Simulation summary

[MS0] Zr4C3N (space group P4/mmm, No. 123): D(E) averaged from about 0.2 eV below to about 0.2 eV above E_F = 0.190 states/eV per atom
[hybrid DFT (HSE06)] MnRh2Sb (space group Fm-3m, No. 225), in the MnCo2Sb lattice (remark: without LO-TO splitting): highest-frequency Γ mode without LO–TO splitting = 283 cm^-1
[DFT (r2SCAN)] SnO2 (space group I-4): mean atomic volume = 23.3 Å^3/atom; vs experiment: SnO2 (P42/mnm): volume 11.91 Å³/atom (diffraction)
[rVV10] 1T-tin(IV) selenide (space group P-3m1, No. 164): lowest optical-branch frequency at the BZ center (negative for an imaginary mode) = 117.8 cm^-1, κ_ph(300 K) perpendicular to the c axis = 5.249 W/mK; vs experiment: thermal conductivity 6.9 W/(m K) (single crystal, in the basal plane, 300 K, laser flash)
[hybrid DFT (HSE06)] HgZn3Se4 (space group Amm2): theoretical E_g (direct) = 1.402 eV
[PET-OMat-S (machine-learned potential)] VPdNi (space group P-6m2): mean atomic volume = 13.1 Å^3/atom
[DFT (PBEsol)] SrLaRu2Sn2 (space group P4mm, No. 99): D(E) averaged from about 0.2 eV below to about 0.2 eV above E_F = 0.822 states/eV per atom, polycrystalline shear modulus in the Voigt-Reuss-Hill approximation = 29.08 GPa, Young's modulus E in the Hill approximation = 75.39 GPa, elastic stiffness constant C11 = 132.6 GPa, elastic stiffness constant C12 = 58.08 GPa, elastic stiffness constant C13 = 31.92 GPa
[r2SCAN+D3(BJ)] HfW3S6Te2 (space group P3m1): ΔH_f = -0.85 eV per atom